Ag3NO3Se (space group R3c, No. 161), phosphorus substituting for nitrogen, 1-in-4 replacement by HSE06 -> calculated widest gap near the Fermi level 1.758 eV, calculated gap between filled and empty levels 1.758 eV
Sr3WO6 (space group R-3), Te substituting for W (site 1 of 2), 1 in 4 by M05 -> calculated widest gap near the Fermi level 5.856 eV, calculated gap between filled and empty levels 5.856 eV
hexagonal HgO, phosphorus substituting for oxygen, 1-in-12 replacement by r²SCAN+D3(BJ)-ATM -> calculated widest gap near the Fermi level 0.574 eV, calculated gap between filled and empty levels 0.574 eV [experiment: undoped HgO (Pnma): band gap = 2.19 eV (photoconductivity)]
2H-AlCuO2, gallium substituting for copper, 1-in-8 replacement by DD-PBE0 (remark: doubtful) -> calculated widest gap near the Fermi level 0.949 eV, calculated gap between filled and empty levels 0.949 eV
Al3Ga2N8Sc3 (space group P3m1, No. 156), indium substituting for gallium (site 2 of 2), 1-in-6 replacement by DD-r²SCANH -> calculated widest gap near the Fermi level 4.059 eV, calculated gap between filled and empty levels 4.059 eV
Hf3Se8Ti (space group P-3m1, No. 164) by HSE06+D3(BJ) -> calculated widest gap near the Fermi level 0.695 eV, calculated gap between filled and empty levels 0.695 eV
Ge-III, substitutional tin (site 1 of 2), 1-in-48 replacement by PBEsol0 -> calculated widest gap near the Fermi level 1.614 eV, calculated gap between filled and empty levels 1.614 eV
AlGa5P3Sb3 (space group Pmm2, No. 25), neutral missing gallium atom (site 4 of 5), 24-atom simulation cell by r2SCAN (remark: doubtful: the moment doesn't fit the electron count, so bands are partly filled on this k-mesh) -> calculated widest gap near the Fermi level 0.526 eV, calculated gap between filled and empty levels 0.000 eV
Al4N5Sc (space group I-4m2, No. 119), neutral missing aluminum atom (site 1 of 2), 50-atom simulation cell by PBEsol -> calculated widest gap near the Fermi level 1.979 eV, calculated gap between filled and empty levels 0.324 eV [experiment: Sc0.20Al0.80N (wurtzite, P63mc): band gap = 5.4 eV (film, optical absorption)]
Ga9TeSe5S3 (space group P31m), middle pair by SCAN -> calculated widest gap near the Fermi level 1.175 eV, calculated gap between filled and empty levels 1.175 eV
AlAs7Ga6 (space group R3, No. 146), neutral missing arsenic atom (site 3 of 3), 42-atom simulation cell by HSE06 (remark: doubtful) -> calculated widest gap near the Fermi level 0.656 eV, net spin moment of the cell 0.500 μB, largest spin moment on one atom 0.071 μB
InN2Sc (space group Pmma, No. 51) by HSE06 -> calculated widest gap near the Fermi level 1.931 eV, calculated gap between filled and empty levels 1.931 eV